| formula | symmetry | functional | volume per atom [Å³/atom] | lab value |
|---|---|---|---|---|
| nickel aluminum germanide NiAl3Ge3 | No. 129 | DFT-r2SCAN | 17 | - |
| rhodium ruthenium telluride Rh2RuTe6 | No. 62 | r²SCAN+rVV10 | 24 | - |
| manganese hafnium fluoride Mn2HfF12 | No. 148 | r²SCAN+U | 14 | - |
| Na2SiH6 | P-3m1 | DFT-r2SCAN | 9 | - |
| V-W compound VW | No. 221 | DFT-r2SCAN | 14 | - |
| barium zinc oxide Ba3Zn2O5 | No. 60 | DFT-r2SCAN | 17 | - |
| Ge3As2Se3 | R3m | r²SCAN+rVV10 | 23 | - |
| Mn-Co-Al compound Mn3Co2Al3 | No. 123 | DFT-r2SCAN | 12 | - |
| AlSi3N5 | No. 36 | DFT-r2SCAN | 11 | - |
| Ca2TaTe4 | Cm | DFT-r2SCAN | 32 | - |
| rhodium niobium oxide RhNb2O7 | No. 62 | r²SCAN+rVV10 | 11 | - |
| Mg4SnO5 | C2/m | r²SCAN+rVV10 | 11 | - |
| Cs15Au16 | Pmm2 | DFT-r2SCAN | 41 | - |
| VAlSeS3 | No. 11 | r²SCAN+rVV10 | 22 | - |
| Mg-Fe-Ag compound MgFeAg2 | No. 51 | DFT-r2SCAN | 16 | - |
| CO2 | No. 136 | DFT-r2SCAN | 15 | CO2 (Pa-3): volume = 14.82 Å³/atom (150 K, diffraction) |
| VCoB | Pnma | DFT-r2SCAN | 9 | - |
| In27As24S4 | R3 | r²SCAN+rVV10 | 28 | - |
| strontium hydride SrH2 | No. 225 | DFT-r2SCAN | 17 | SrH2 (Pnma): volume = 14.93 Å³/atom (293 K, diffraction) |
| CsMgB3F12 | No. 167 | DFT-r2SCAN | 14 | - |
| LiLa3Rh8 | R3m | DFT-r2SCAN | 18 | - |
| zirconium sulfide Zr2S5 | No. 166 | r²SCAN+rVV10 | 24 | - |
| lead titanium oxide Pb2TiO6 | No. 150 | r²SCAN+rVV10 | 12 | - |
| Al3Be6MgCa2P9 | No. 173 | DFT-r2SCAN | 17 | - |
| MgCuLiSiS4 | No. 82 | DFT-r2SCAN | 19 | - |
| lanthanum manganese aluminum oxide LaMnAlO4 | No. 129 | r²SCAN+U | 12 | - |
| LiInTe2 | Pna21 | r²SCAN+rVV10 | 33 | - |
| K2CuMn2(SH)S3 | Pmc21 | DFT-r2SCAN | 21 | - |
| SrFeSi2O6 | C2/c | r²SCAN+U | 12 | - |
| tungsten manganese boride W2Mn21B6 | No. 107 | DFT-r2SCAN | 11 | - |
| technetium silicide TcSi3 | No. 15 | DFT-r2SCAN | 14 | - |
| Y2Cu2MgS5 | Cmcm | r²SCAN+rVV10 | 18 | - |